Simulation summary

tetragonal AgAu$_2$Bi$_2$ (P4/mbm, #127) / DFT-r2SCAN / V/N: 23.3 A^3/atom
orthorhombic ScPt (Pnma, #62) / DFT-r2SCAN / V/N: 18.5 A^3/atom; vs experiment: ScPt (Pm-3m): volume 17.48 Å³/atom (diffraction)
SrVTeO6 (P-31c) / DFT-r2SCAN / V/N: 13.7 A^3/atom
monoclinic Sr$_2$Au$_9$Al$_3$ (C2/c, #15) / DFT-r2SCAN / V/N: 19.6 A^3/atom
hexagonal Fe$_3$Ir (P6$_3$/mmc, #194) / DFT-r2SCAN / V/N: 12.6 A^3/atom
monoclinic Sr$_5$Al$_4$ (C2/m, #12) / DFT-r2SCAN / V/N: 34.9 A^3/atom
NiP4O12 (P-1) / r2SCAN+U / V/N: 13.4 A^3/atom
orthorhombic Sr$_2$ZrVO$_6$ (Pnma, #62) / r2SCAN+U / V/N: 12.8 A^3/atom
monoclinic TlPbO$_2$Br (P2$_1$/m, #11) / r2SCAN+rVV10 / V/N: 21.1 A^3/atom
monoclinic Cr$_2$O$_2$(PO$_4$)(P$_2$O$_7$) (P2$_1$/c, #14) / r2SCAN+U / V/N: 12.4 A^3/atom
monoclinic CsRb$_2$OsCl$_8$ (P2/m, #10) / r2SCAN+rVV10 / V/N: 32.5 A^3/atom
Li2CuUS4 (P2/m) / DFT-r2SCAN / V/N: 18.5 A^3/atom
monoclinic YNi$_3$Zn$_9$ (C2/m, #12) / DFT-r2SCAN / V/N: 14.0 A^3/atom
monoclinic FeIr (C2/m, #12) / DFT-r2SCAN / V/N: 13.3 A^3/atom
orthorhombic Cs$_2$SbAs (Imm2, #44) / r2SCAN+rVV10 / V/N: 40.6 A^3/atom
monoclinic AgCrO$_2$F$_2$ (P2$_1$/m, #11) / r2SCAN+U / V/N: 12.4 A^3/atom
triclinic Cu$_2$Fe$_3$Sb(PO$_4$)$_6$ (P1, #1) / r2SCAN+U / V/N: 12.1 A^3/atom
hexagonal LaMgCu (P-62m, #189) / DFT-r2SCAN / V/N: 23.9 A^3/atom
monoclinic NH$_5$FeP$_3$O$_{10}$ (C2/c, #15) / r2SCAN+U / V/N: 11.1 A^3/atom
monoclinic Sr$_4$Sn$_2$Bi$_5$ (P2/m, #10) / r2SCAN+rVV10 / V/N: 34.3 A^3/atom
monoclinic LiCl$_2$F$_8$ (C2/c, #15) / r2SCAN+rVV10 / V/N: 13.0 A^3/atom
orthorhombic Sr$_2$Ti$_2$O$_5$ (Cmmm, #65) / r2SCAN+U / V/N: 13.2 A^3/atom
La2NiIr3As4 (P-4m2) / DFT-r2SCAN / V/N: 18.6 A^3/atom
InCr2Se4 (Fd-3m) / DFT-r2SCAN / V/N: 23.3 A^3/atom
trigonal Cs$_3$TlTe$_2$O$_8$ (P-3m1, #164) / DFT-r2SCAN / V/N: 22.8 A^3/atom
tetragonal Mg$_3$In$_{12}$Sn (P4/mmm, #123) / DFT-r2SCAN / V/N: 24.9 A^3/atom
rhombohedral NbMo$_6$ (R-3m, #166) / DFT-r2SCAN / V/N: 15.9 A^3/atom
BaMgZn3 (P42/mmc) / DFT-r2SCAN / V/N: 23.8 A^3/atom
monoclinic KSrBP$_2$O$_8$ (Cc, #9) / DFT-r2SCAN / V/N: 13.7 A^3/atom
TaNbPd6 (Pmm2) / DFT-r2SCAN / V/N: 15.2 A^3/atom
triclinic C$_{12}$H$_8$Cl$_5$NO (P-1, #2) / r2SCAN+rVV10 / V/N: 12.2 A^3/atom
triclinic Li$_2$AgNpCl$_8$ (P-1, #2) / r2SCAN+rVV10 / V/N: 24.9 A^3/atom